Compound, Symmetry, System, measured, Theory, Result
BBiMgPd6, P42/mmc, -, -, "PBEsol, quasi-harmonic to first order", mean linear thermal expansion at 300 K by PBEsol 11.8 10⁻⁶/K; mean linear thermal expansion from 300 to 1000 K by PBEsol 12.5 10⁻⁶/K; mean Grüneisen parameter at 300 K by PBEsol 2.11; thermal pressure coefficient at 300 K by PBEsol 5.38 MPa/K
vacancy-ordered double perovskite cesium hexachlorotellurate(IV), -, start: r²SCAN, -, G0W0 from r²SCAN, least direct gap by G0W0 from r2SCAN 4.66 eV; excess of the least direct gap over the band gap by G0W0 from r2SCAN 0.24 eV
caesium hexafluorozirconate, P-3m1, -, volume 19.81 Å³/atom (diffraction), DFT-r2SCAN, volume 19.6 Å³/atom
fluorite-type CoSi2, Fm-3m, "wavelength: 633, thickness: 10", plasma energy 5.8 eV (optical), "PBEsol, from the optical spectrum", plasma energy of the free electrons 6.46 eV
O9Se4Zn2, C2, -, -, r²SCAN+rVV10, net magnetic moment 0.00 μB/atom
Co2CrO6, C2/m, -, -, DFT-r2SCAN, formation energy -1.45 eV/atom
CuFe2Ge, P4/mmm, -, -, DFT-r2SCAN, calculated band gap 0.00 eV
Pt3Y4, I-43d, -, -, DFT-r2SCAN, net magnetic moment 0.00 μB/atom
CuInP4Si2, I-4, -, -, DFT-r2SCAN, volume 19.5 Å³/atom
rubidium tetrabromopalladate(II), P4/mmm, -, -, r²SCAN+rVV10, formation energy -1.33 eV/atom
Cs3GaS3, C2/m, -, -, DFT-r2SCAN, net magnetic moment 0.00 μB/atom
N3Nb2O2Sc, Cmcm, -, -, DFT-HSE06, calculated band gap 1.98 eV
sodium potassium niobate, R3, -, -, DD-RSH-CAM with spin-orbit coupling, calculated band gap 4.77 eV
Cl3NO3Zn2, C2, -, -, r²SCAN+rVV10, energy above competing phases 27 meV/atom
LiMnSb, P4/nmm, -, -, r²SCAN+rVV10, formation energy -0.47 eV/atom
barium tellurite, R3m, -, -, "r²SCAN, on the structure from r²SCAN, of the electrons alone, at long wavelengths", refractive index in r2SCAN 2.113; birefringence in r2SCAN 0.115
Bi2CdO6Tc, R3, -, -, DFT-HSE06, calculated least direct gap 2.49 eV
Cl2NbSe2, C2/m, -, -, DFT-r2SCAN, density-of-states mass of the electrons 4.01 mₑ; electron mass in the lightest direction 0.20 mₑ; electron mass in the heaviest direction 17.19 mₑ; electrons' distance to the next band at their edge 1.20 eV; density-of-states mass of the holes 2.66 mₑ; hole mass in the lightest direction 0.74 mₑ
dipotassium telluride, P-62m, -, -, r²SCAN+rVV10, formation energy -1.20 eV/atom
Sr2NbN3, Cmc21, -, -, DFT-HSE06, calculated band gap 3.41 eV
Li2NaSm2Tl4, I4/mmm, -, -, DFT-r2SCAN, formation energy -0.34 eV/atom
zinc metagermanate ilmenite, -, -, -, DFT-r2SCAN, mean energy of the longitudinal polar phonons 71 meV
CsCrH3, I4/mcm, -, -, DFT-HSE06, calculated least direct gap 3.32 eV
Sb2Se5Sn2, C2/m, -, "Sb2Se5Sn2 (phase not stated): formation enthalpy -338.6 kJ/mol (298 K, EMF)", r²SCAN+rVV10, formation energy -0.31 eV/atom